At the r²SCAN, harmonic level, Cs₃PaO₄ (space group I4̄m2) shows a r2SCAN frequency of the lowest optical mode at Γ (negative values denote imaginary frequencies) of 36 cm^-1, a highest optical phonon frequency at the Gamma point calculated with r2SCAN without LO/TO splitting of 541 cm^-1, a softest cell-doubling zone-boundary phonon in r2SCAN (imaginary frequencies given as negative) of -27 cm^-1, a phonon ω_min (r2SCAN, negative if imaginary, else 0) of -27 cm^-1 and a highest r2SCAN phonon frequency of 674 cm^-1.
At the DFT (PBE) level, LiBOF₂ (space group Cc) shows a calculated minimum direct energy gap of 6.82 eV.
At the DFT (r2SCAN) level, CuRh₂O₆ (space group Pnnm) shows a density ρ of 6.65 g/cm^3, an E_hull (compound itself excluded from the hull) of 61 meV per atom and a cohesion energy of 4.29 eV/atom.
According to DFT (r2SCAN), rhombohedral lithium niobate (space group R3c) has a magnetic moment per atom of 0.00 μB/atom.
According to DFT (PBE), CrZn (space group P4/mmm) has an E_form of 0.12 eV/atom.
At the GW (G0W0@r²SCAN) level, Cs₂Se₃ (space group Cmc2₁) shows a calculated energy band gap of 2.28 eV.
When ThSiO4 (I41/amd) is measured, the formation enthalpy is -2144 kJ/mol (powder, 298 K, oxide melt solution calorimetry). According to r²SCAN0, ThSiO4 (space group I41/amd) has an E_form of -3.72 eV/atom.
According to r²SCAN+rVV10, KCu₂VSe₄ (space group Pma2) has an E_form of -0.78 eV/atom.
At the DFT (r2SCAN) level, Sr2CrRuO6 (space group P63mc) shows a magnetic moment per atom of 0.00 μB/atom.
According to DFT (r2SCAN), Pt₅ZnSi (space group P4/mmm) has a shear modulus G of 79 GPa and an elastic modulus (E) of 212 GPa.
According to DFT (r2SCAN), zircon-type thorium germanate has a magnetic moment per atom of 0.00 μB/atom.
At the DFT (r2SCAN) level, LaBi2O4Br (space group P4/mmm) shows a magnetic moment per atom of 0.00 μB/atom.
At the DFT (r2SCAN) level, Cs₃TaSnAs₄ (space group Cmc2₁) shows a cell volume per atom of 40.3 Å³ per atom.
According to DFT (PBE), Y3InB (space group Pm-3m) has a magnetic moment per atom of 0.00 μB/atom.
According to DFT (r2SCAN), U₃ZrN₄Se₂ (space group P3̄m1) (remark: the magnetic order is undecided) has a maximum local moment m_max of 1.59 μB, a magnetization of 0.40 T, an absolute DOS spin polarization at EF of 100 % and an E(lowest non-FM order) − E(FM) of 1 meV per magnetic atom.
At the DFT (r2SCAN) level, Na₂Cu₂IrO₆ (space group C2/m) shows a maximum local moment m_max of 0.98 μB, a magnetization of 0.00 T and an E(lowest non-FM order) − E(FM) of -46 meV per magnetic atom.